Calculated properties

At the r2SCAN+D3(BJ) level, NbW₂MoSe₈ [Pmm2] (remark: doubtful: the average over energy may be far from the value at the Fermi level itself, and can even change the other way) shows a density of electronic states g(E) within roughly 0.4 eV on either side of the Fermi level of 0.234 states/eV per atom. At the r2SCAN level, TaAs [I4₁md] shows a formation enthalpy of -0.6 eV per atom. According to PBE, Cs₂O [R-3m] (+1.5% shear deformation between [0001] and [1-100]) (remark: doubtful) has a directional harmonic mean hole mass ⟨1/mh*⟩⁻¹ of 3.644 m₀. At the PBEsol level, Nb3Ge [Pm-3m] shows an average volume per atom of 17 Å^3/atom. As measured, Nb3Ge (Pm-3n) has a volume of 17.25 Å³/atom (diffraction). According to HSE06@PBE, GeSiN₂O [Cc] (+1.5% equibiaxial strain in (001), other strain components zero) has a theoretical band gap Eg of 5.1 eV. According to rev-vdW-DF2, PHF₂ [P2₁2₁2₁] (+2% equibiaxial strain in (001), other strain components zero) has a strain energy of 0.679 meV atom⁻¹ and a mean biaxial stress (tension positive) of 0.422 GPa. At the PET-OMat-S (machine-learned potential) level, NbVO₅ [Pmn2₁] (under uniaxial strain of -3% in the [010] direction) shows an average volume per atom of 14 Å^3/atom. According to PBEsol, Ag₂HgSn [F-43m] has a lowest zone-centre optic mode frequency (negative when imaginary) of 66.51 1/cm.